Computed values

## ZrCoSi [P4/nmm, no. 129]
PBEsol results
cell volume per atom: 14.6 Å³/atom

## WC-type zirconium monotelluride
PET-OMAD-S (machine-learned potential) results
cell volume per atom: 23.4 Å³/atom
experiment: volume = 23.68 Å³/atom (diffraction)

## B31 rhodium germanide
PBEsol results
cell volume per atom: 14.9 Å³/atom
experiment: volume = 15.01 Å³/atom (diffraction)

## Ti2Se3 [P21/m]
r²SCAN results
cell volume per atom: 20.6 Å³/atom

## Ga6AlInAs7Sb [Cm]
GFN1-xTB (tight binding) results
cell volume per atom: 24.3 Å³/atom

## Co3CuAl [P2/m]
PET-OMat-S (machine-learned potential) results
cell volume per atom: 11.6 Å³/atom

## SrCaMg8Ge6 [I4/mmm, no. 139]
PET-OMAD-S (machine-learned potential) results
cell volume per atom: 22.0 Å³/atom

## LiMgCl2Br [P21/m, no. 11]
AM05 results
cell volume per atom: 23.0 Å³/atom

## Ga8Sb7P [P3m1]
vdW-DF2 results
cell volume per atom: 32.2 Å³/atom

## Sc6RuIr4 [Immm]
PBEsol results
cell volume per atom: 17.4 Å³/atom

## Rb2InBr5 [P4/mmm, no. 123]
B3LYP results
cell volume per atom: 42.8 Å³/atom

## WPt2Ge3 [Pmc21]
PET-OMAD-S (machine-learned potential) results
cell volume per atom: 15.7 Å³/atom